Computed values

According to HSE06+D3, CaSn2ZnO4 (Imm2) has a volume of 16.9 Å³/atom.
At the r2SCAN+D3(BJ) level, LaZnGa (P63/mmc) shows a volume of 23.0 Å³/atom.
According to PET-OMat-S (machine-learned potential), Ru<sub>2</sub>CeAs<sub>2</sub> (I4/mmm) has a volume of 18.3 Å³/atom.
According to GGA-PBEsol, NiCN<sub>2</sub> (P6<sub>3</sub>/mmc) has a volume of 9.0 Å³/atom. When it is measured, the volume is 9.98 Å³/atom (293 K, diffraction).
According to r²SCAN, NiRu<sub>5</sub>W<sub>2</sub> (Amm2) (-1% (001) biaxial strain) has a volume of 13.5 Å³/atom.
At the HSE level, ordered In<sub>0.8</sub>Al<sub>0.2</sub>As (Cm) (-0.75% (100) biaxial strain) shows a volume of 26.9 Å³/atom.
According to GGA-PBEsol, ordered CdS<sub>0.5</sub>Te<sub>0.5</sub> (R3m) (R3m-type order, 50% pairs of dissimilar atoms) has a volume of 29.3 Å³/atom.
At the MACE-MPA-0 (machine-learned potential) level, Ag<sub>3</sub>Pt<sub>4</sub>Cr (I4/mmm) shows a volume of 16.1 Å³/atom.
According to PET-OMat-S (machine-learned potential), Al<sub>3</sub>Pd<sub>2</sub>U (P6/mmm) (remark: not the ground state) has a volume of 17.7 Å³/atom.
According to mBEEF, WTaS<sub>5</sub> (C2/c) (under an applied pressure of 3 GPa) has a volume of 20.7 Å³/atom.
At the HSE level, CdS (R3m) (at 4.5 GPa) shows a volume of 23.9 Å³/atom. When CdS (F-43m) at ambient pressure is measured, the volume is 24.81 Å³/atom (diffraction).
According to MACE-MPA-0 (machine-learned potential), K2Hg2STeSe (Cm) has a volume of 33.9 Å³/atom.
According to DFT-LDA, Co4PtFe (Pmm2) has a volume of 11.1 Å³/atom.
At the GGA-PBEsol level, TiV3Co4Ge4 (Pm) shows a volume of 12.7 Å³/atom.
At the PET-MAD-S 1.6+D3(BJ) (machine-learned potential) level, InMg<sub>2</sub>NaSe<sub>4</sub> (Ama2) shows a volume of 27.7 Å³/atom.
According to r²SCAN, PtNi<sub>2</sub>Ti (P4/mmm) has a volume of 12.7 Å³/atom.
At the GGA-PBEsol level, MnUBa<sub>2</sub>O<sub>6</sub> (Fm-3m) shows a volume of 14.6 Å³/atom.
According to r²SCAN, BiTe (Fm-3m) has a volume of 33.8 Å³/atom. Experimentally, it has a volume of 33.85 Å³/atom (diffraction).
At the GGA-PBEsol level, Zn<sub>2</sub>Ni<sub>9</sub>Fe (P4/mmm) shows a volume of 10.8 Å³/atom.
According to rev-vdW-DF2, ScGeSbSe<sub>4</sub> (R3m) (+0.8% (0001) biaxial strain) has a volume of 25.1 Å³/atom.
At the GGA-PBEsol level, TaNb3N4 (Cm) shows a volume of 10.4 Å³/atom.
At the r2SCAN+D4 level, CSe<sub>2</sub> (Cmce) (under an applied pressure of 0.5 GPa) shows a volume of 27.4 Å³/atom.
According to r²SCAN, Cu<sub>2</sub>Au<sub>3</sub> (P-3m1) (+1.2% strain applied along the [11-20] axis) has a volume of 16.4 Å³/atom.
At the GGA-PBEsol level, Zr<sub>3</sub>O (R-3c) (+1.5% strain applied along the [11-20] axis) shows a volume of 17.5 Å³/atom. As measured, unstrained Zr3O (R-3c) has a volume of 17.83 Å³/atom (diffraction).
At the GGA-PBEsol level, Bi2Pb2O7 (Fd-3m) shows a volume of 14.6 Å³/atom.
At the PET-OMat-S (machine-learned potential) level, Mo<sub>3</sub>NbC<sub>4</sub> (Fmm2) shows a volume of 10.7 Å³/atom.
At the SCAN+rVV10 level, ReRb<sub>3</sub>H<sub>6</sub> (Fm-3m) shows a volume of 17.0 Å³/atom.
According to GGA-PBEsol, NiCo<sub>4</sub>Fe<sub>4</sub>Mn (P4mm) has a volume of 10.5 Å³/atom.
At the rev-vdW-DF2 level, ZrPtSe4 (P2/m) shows a volume of 23.1 Å³/atom.
According to SevenNet-0 (machine-learned potential), Pb2Hf7O16 (R-3) has a volume of 12.8 Å³/atom.
According to GGA-PBEsol, PbSrF<sub>6</sub> (R-3) has a volume of 13.5 Å³/atom. In the lab, PbSrF6 (P42/mmc) shows a volume of 15.20 Å³/atom (diffraction).
At the r²SCAN level, Ga<sub>2</sub>Mn<sub>2</sub>Y<sub>2</sub>B (C2/m) (-0.5% (100) biaxial strain) shows a volume of 16.5 Å³/atom.